Calculated properties

Calculations on rhombohedral LiAuH<sub>2</sub> (space group #166) with PET-MAD-S 1.6 (machine-learned potential) yield a frequency of the lowest Γ-point optical mode (negative values denote imaginary frequencies) of 213.0 1/cm.
Calculations on rhombohedral Na<sub>2</sub>Li<sub>2</sub>BaP<sub>2</sub> (space group #166) with PET-MAD-S 1.6 (machine-learned potential) yield a frequency of the lowest Γ-point optical mode (negative values denote imaginary frequencies) of 82.57 1/cm, an average κ<sub>L</sub> at 300 K of 2.193 W/(m·K), a lattice thermal conductivity κ<sub>⊥</sub> (normal to c) at 300 K of 2.582 W/(m·K), a lattice thermal conductivity parallel to c (300 K) of 1.415 W/(m·K) and an orientation-averaged phonon thermal conductivity at 300 K for isotopically pure material of 2.199 W/(m·K).
Calculations on hexagonal tungsten mononitride (space group #187) with vdW-DF3-opt2 yield a frequency of the lowest Γ-point optical mode (negative values denote imaginary frequencies) of 470.1 1/cm.
With rVV10, we obtain for orthorhombic Sn<sub>2</sub>Cl<sub>3</sub>Br (space group #63) a frequency of the lowest Γ-point optical mode (negative values denote imaginary frequencies) of 10.79 1/cm.
With PBEsol, we obtain for rhombohedral Mg<sub>2</sub>HgZnS<sub>4</sub> (space group #160) a frequency of the lowest Γ-point optical mode (negative values denote imaginary frequencies) of 26.62 1/cm.
Calculations on monoclinic AlGa<sub>2</sub>P<sub>2</sub>Sb (space group #8) (+2% isotropic strain within the (100) plane) with PBEsol yield a frequency of the lowest Γ-point optical mode (negative values denote imaginary frequencies) of 71.92 1/cm.
Calculations on orthorhombic Zr<sub>3</sub>NiN (space group #63) with PBEsol yield a frequency of the lowest Γ-point optical mode (negative values denote imaginary frequencies) of 102.6 1/cm.
With BEEF-vdW, we obtain for tetragonal TaPt (space group #123) a frequency of the lowest Γ-point optical mode (negative values denote imaginary frequencies) of 112.1 1/cm.
With PBEsol, we obtain for rhombohedral KOsF<sub>6</sub> (potassium hexafluoroosmate(V)) (space group #166) a frequency of the lowest Γ-point optical mode (negative values denote imaginary frequencies) of -27.37 1/cm.
Calculations on Bi2Sb4O8Se (space group P-1) with HSE06 yield a frequency of the lowest Γ-point optical mode (negative values denote imaginary frequencies) of 15.44 1/cm.
With PBEsol, we obtain for tetragonal MgZnO<sub>2</sub> (space group #115) (+1% isotropic strain within the (001) plane) a frequency of the lowest Γ-point optical mode (negative values denote imaginary frequencies) of 114.7 1/cm, an average κ<sub>L</sub> at 300 K of 29.78 W/(m·K), a lattice thermal conductivity κ<sub>⊥</sub> (normal to c) at 300 K of 34.00 W/(m·K), a lattice thermal conductivity parallel to c (300 K) of 21.35 W/(m·K) and an orientation-averaged phonon thermal conductivity at 300 K for isotopically pure material of 31.77 W/(m·K).
With HISS, we obtain for YNbGe (space group P4/nmm) a frequency of the lowest Γ-point optical mode (negative values denote imaginary frequencies) of 116.0 1/cm.
Calculations on cubic Ba<sub>2</sub>AlTaO<sub>6</sub> (barium aluminum tantalate) (space group #225) with r²SCAN+D3(BJ)-ATM yield a frequency of the lowest Γ-point optical mode (negative values denote imaginary frequencies) of 142.1 1/cm, a mean electronic dielectric constant ε<sub>∞</sub> of 4.317, a long-wavelength refractive index n<sub>∞</sub> averaged over polarisation directions of 2.078 and a signed birefringence (n<sub>ε</sub> − n<sub>ω</sub>) of 0.000.
With PBEsol, we obtain for hexagonal Zn<sub>4</sub>InGaO<sub>7</sub> (space group #194) a frequency of the lowest Γ-point optical mode (negative values denote imaginary frequencies) of 25.11 1/cm.
Calculations on ZrVBi (space group I4/mmm) (on the lattice of ZrVSb) with r2SCAN yield a frequency of the lowest Γ-point optical mode (negative values denote imaginary frequencies) of 76.86 1/cm.
Calculations on tetragonal Ru<sub>3</sub>RhSn<sub>8</sub> (space group #89) with HSE06 yield a frequency of the lowest Γ-point optical mode (negative values denote imaginary frequencies) of 55.97 1/cm.
Calculations on monoclinic CdZn<sub>3</sub>S<sub>2</sub>Se<sub>2</sub> (space group #6) with HSE06 yield a frequency of the lowest Γ-point optical mode (negative values denote imaginary frequencies) of 50.92 1/cm.
With PBEsol, we obtain for zinc blende gallium(III) antimonide (space group #216) (-2% isotropic strain within the (001) plane) a frequency of the lowest Γ-point optical mode (negative values denote imaginary frequencies) of 225.1 1/cm, an average κ<sub>L</sub> at 300 K of 31.03 W/(m·K), a lattice thermal conductivity κ<sub>⊥</sub> (normal to c) at 300 K of 30.47 W/(m·K), a lattice thermal conductivity parallel to c (300 K) of 32.15 W/(m·K) and an orientation-averaged phonon thermal conductivity at 300 K for isotopically pure material of 31.93 W/(m·K). In the lab, unstrained GaSb (F-43m) shows a thermal conductivity of 32 W/(m K) and a thermal conductivity of 40 W/(m K) (300 K). In the lab, unstrained GaSb (zincblende, F-43m) shows a thermal conductivity of 33 W/(m K) (298 K).
With HSE06, we obtain for rhombohedral InGa<sub>6</sub>P<sub>5</sub>As<sub>2</sub> (space group #160) a frequency of the lowest Γ-point optical mode (negative values denote imaginary frequencies) of 37.55 1/cm.
Calculations on orthorhombic ZrSi<sub>2</sub> (zirconium disilicide) (space group #63) (-1% isotropic strain within the (001) plane) with PET-OMat-S (machine-learned potential) yield a frequency of the lowest Γ-point optical mode (negative values denote imaginary frequencies) of 157.3 1/cm.
With PET-OMAD-S (machine-learned potential), we obtain for tetragonal Y<sub>2</sub>ScInN<sub>4</sub> (space group #139) a frequency of the lowest Γ-point optical mode (negative values denote imaginary frequencies) of 107.3 1/cm.
Calculations on orthorhombic plumbous oxide (-1% isotropic strain within the (100) plane) with r²SCAN+rVV10 yield a frequency of the lowest Γ-point optical mode (negative values denote imaginary frequencies) of 59.93 1/cm.
Calculations on hexagonal MgTi<sub>5</sub> (space group #187) (at 10 gigapascals) with HSE06 yield a frequency of the lowest Γ-point optical mode (negative values denote imaginary frequencies) of 55.63 1/cm.
Calculations on rhombohedral C3S with PBEsol yield a frequency of the lowest Γ-point optical mode (negative values denote imaginary frequencies) of 71.12 1/cm, a mean electronic dielectric constant ε<sub>∞</sub> of 3.278, a long-wavelength refractive index n<sub>∞</sub> averaged over polarisation directions of 1.811 and a signed birefringence (n<sub>ε</sub> − n<sub>ω</sub>) of 0.003. In the lab, it shows a refractive index of 1.716 (hexagonal, at 589 nm, along c) and a size of the birefringence of 0.006 (hatrurite, at 589 nm, approximate value, natural mineral).